First-principles data

As measured, ZnSc2S4 (Fd-3m) has an optical gap of 2.1 eV (at 300 K, by optical measurement). With hybrid DFT (HSE06), we obtain for ZnSc2S4 thiospinel a computed smallest direct gap of 1.57 eV.

With DFT (r2SCAN), we obtain for CaDy2Ta2WN6 (102) [Pnma] a workfunction of 2.52 eV.